Task: estimate the PET-OMat-S (machine-learned potential) result for ZrPtGe [F-43m].
Answer: B0 141 GPa

Q: What does DFT (PBEsol) give for PbSeSnTe [P4/mmm, tetragonal] (remark: doubtful: it includes the strain energy of another functional's geometry)?
A: The formation energy from the elements is -0.35 eV/atom.

Q: What does DFT (PBEsol) give for ordered Si0.5Ge0.5 [Pbcm, orthorhombic] (2 + 2 superlattice)?
A: The calculated band-gap energy is 0.23 eV.
Measurements on Si0.5Ge0.5 (alloy, amorphous) find an optical gap of 1.45 eV (film, hydrogenated a-Si,Ge:H, about 50 at.% Ge, glow discharge, Tauc plot).

Q: What does DFT (r2SCAN) give for CrNi2Sb2Ti [R3m, rhombohedral] (remark: doubtful: it includes the strain energy of another functional's geometry)?
A: The formation energy from the elements is -0.40 eV/atom.

Task: estimate the DFT-LDA result for CHf2Mo2N3 [P3m1, trigonal] (remark: doubtful).
Answer: mean density of states in a window of roughly ±0.4 eV centred on EF 0.608 states/eV per atom

Q: What does rev-vdW-DF2 give for a 2D form of IPPbSr (two layers, parallel, Pb over Sr) (remark: doubtful)?
A: The vacuum work function is 6.20 eV.

Task: estimate the PET-OMat-S (machine-learned potential) result for ditantalum nitride [R-3m, rhombohedral].
Answer: mean atomic volume 13.5 Å^3/atom

Task: estimate the PBE+D4 result for a 2D form of gallium(II) sulfide (two layers, turned 180°, S over Ga).
Answer: electron affinity 3.87 eV

Q: What does MS2 give for a sheet of BiSbSe3 (two layers, turned 180°, Se over Sb) (remark: doubtful)?
A: The ionization potential is 5.49 eV.

Task: estimate the rVV10 result for a sheet of BiSbSe2Te (two layers, parallel, Se over Bi).
Answer: electron affinity 5.02 eV

Q: What does DFT (r2SCAN) give for a 2D form of MoSeTe (two layers, turned 180°, Te over Mo) (remark: doubtful)?
A: The ionization potential is 5.69 eV.

Q: What does DFT (PBE) give for Cu3SeTe [P4mm, tetragonal] (1 + 1 superlattice)?
A: The mean density of states in a window of roughly ±0.4 eV centred on EF is 0.437 states/eV per atom.

Task: estimate the DFT (r2SCAN) result for Mg6SSe5 [Cm, monoclinic].
Answer: density ρ 3.102 g/cm^3, average distance from each atom to its closest neighbor 2.531 Å, lattice parameter along the a axis 21.74 Å, unit-cell parameter b 4.182 Å, unit-cell parameter c 6.743 Å and conventional-cell β 90.02 deg

Task: estimate the SevenNet-0 (machine-learned potential) result for CoFe2NRh [P4/mmm, tetragonal] (1 + 1 superlattice).
Answer: formation energy from the elements -0.02 eV/atom

Task: estimate the DFT (PBE) result for A-type scandium oxide.
Answer: calculated band-gap energy 3.48 eV
In experiments on Sc2O3 (Ia-3), the band gap is 6.3 eV.

Q: What does PET-OMat-S (machine-learned potential) give for Ag2Au2Pt [P2/c, monoclinic] (2 + 2 superlattice)?
A: The arithmetic mean of the Voigt and Reuss shear moduli is 31.47 GPa, the VRH Young's modulus is 87.47 GPa, the Voigt-Reuss-Hill Poisson ratio ν_VRH is 0.390, the vL (polycrystal) is 3.347 km/s, the isotropic aggregate VS is 1.424 km/s and the Debye temperature from elastic constants is 185.6 K.